{"formula": "K2NaCuF6 elpasolite", "xc": "MS1", "atomic volume [Å³ per atom]": 14}
{"formula": "CdHgSe2", "sg": "P4/mmm", "xc": "HSE", "lowest q = 0 optical phonon frequency ν_opt (minus sign if imaginary) [1/cm]": 38.91}
{"formula": "orthorhombic Zr2GaP", "sg": "Cmcm", "xc": "r²SCAN", "lattice constant a [angstrom]": 3.858, "b-axis lattice constant [angstrom]": 20.65, "lattice parameter c [angstrom]": 3.808, "density [g/cm3]": 6.199, "average nearest-neighbor distance [angstrom]": 2.549}
{"formula": "monoclinic lanthanum zirconate", "sg": "C2/m", "xc": "OFR2", "remark": "doubtful: it includes the strain energy of another functional's geometry", "E_f [eV atom⁻¹]": -3.5, "experiment": "La2Zr2O7 (Fd-3m): formation enthalpy = -4102 kJ/mol (powder, 298 K, high-temperature oxide melt drop solution calorimetry)"}